Simulation summary

BaS2 (Cmcm), (001) surface, 15.0 Å film | RPBE (remark: doubtful: it includes the strain energy of another functional's geometry) | surface energy 0.24 J/m²
B3 aluminum arsenide | PET-OMAD-S (machine-learned potential) | longitudinal speed of sound in a polycrystal 5.611 km/s | transverse speed of sound in a polycrystal 3.147 km/s | elastic Debye temperature 367.2 K [observed: longitudinal speed of sound 5.7 km/s (approximate, derived from GaAs/AlAs superlattice line frequencies with elastic model, along growth axis, Raman folded acoustic phonons), Debye temperature 400 K (sphalerite)]
MgMnGe (P4/nmm) | PBE+D2 | calculated band gap 0.00 eV
Ge7Si (P3m1), substitutional gallium on the germanium site (GaGe) (site 2 of 7), 14.3% Ga doping | DFT-PBEsol (remark: doubtful) | net spin moment of the cell 0.180 μB | largest spin moment on one atom 0.027 μB
Sb2Te2Se, 2D form | DFT (LDA) (remark: doubtful) | ionization potential 5.28 eV
WMoS2Se2 (Pm) | r2SCAN+D3(BJ) | energy of formation -0.85 eV per atom
purple plague (AuAl2), (111) surface, 6.9 Å thick film | DFT-r2SCAN | surface energy 1.19 J/m²
Ga2AlNP2 (Imm2), (100) surface, 5.5 Å film | PBE0@PBE | electron affinity 4.15 eV
SnSi (Pmma), substitutional gallium on the silicon site (GaSi), 6.25% Ga doping | DFT-PBE (remark: doubtful) | lattice constant a 4.157 Å | lattice constant c 6.190 Å
Ni2Au3Al3 (P4mm), (110) surface, 9.2 Å thick film | DFT-r2SCAN | surface energy 0.95 J/m²
Si5C (C2/m), substitutional magnesium on the silicon site (MgSi) (site 1 of 5), 1 out of 20 | DFT-r2SCAN (remark: doubtful: it includes the strain energy of another functional's geometry) | substitution energy 1.70 eV
AgCuIn4 (I422) | DFT-PBE | density of states within about 0.2 eV of the Fermi level 0.417 states/eV per atom
AlInO3 (R3c), (11-20) surface, 7.7 Å thick film | HSE06@PBE | calculated band gap 3.32 eV
CdZnSi2O6 (R3), neutral Si vacancy (site 2 of 2), 40-atom cell | DFT-r2SCAN | net spin moment of the cell 4 μB | largest spin moment on one atom 0.460 μB
AuCuSb2 (P-3m1), (10-10) surface, 11.1 Å thick film | DFT-r2SCAN | work function 4.49 eV
ZrNbS3Te (P3m1), Al substituting for Zr, 1 in 4 | PBE+D3(BJ) | substitution energy 1.02 eV
W4Se5S3 (Cm) | DFT-HSE06 | calculated widest gap near the Fermi level 1.420 eV | calculated gap between filled and empty levels 1.420 eV
CdCl2-type nickel iodide, 2D form, 2 monolayers | DFT (LDA) (remark: not the ground state) | largest spin moment on one atom 1.165 μB
PdSeS (P2_12_12_1), (010) surface, 5.8 Å thick film | DFT-PBEsol | surface energy 0.42 J/m²
cubic Ti3Sb | DFT-PBE | density of states within about 0.4 eV of the Fermi level 1.520 states/eV per atom
GeSi7C8 (R3m), substitutional nitrogen on the carbon site (NC) (site 2 of 8), 4.17% N doping | DFT-PBE (remark: doubtful) | net spin moment of the cell 0.350 μB | largest spin moment on one atom 0.017 μB
NaCl-type indium monotelluride, (110) surface, 13.1 Å thick film | DFT (LDA) | calculated band gap 0.00 eV [observed: bulk InTe (I4/mcm): band gap 0.22 eV (polycrystal, optical absorption)]
In6Ga2BAl3Sb12 (P1) | MACE-MPA-0 (machine-learned potential) | shear modulus (Hill average) 19.63 GPa | Young's modulus (Hill average) 51.52 GPa | highest zone-centre vibration of the computed cell 413.3 cm⁻¹ | energy of mixing from In2GaAlSb4 and In2BAlSb4 in the Cm structure -1.622 meV/atom
ZrTi2N2O (I4mm), (110) surface, 6.6 Å thick film | DFT-PBEsol | surface energy 1.28 J/m²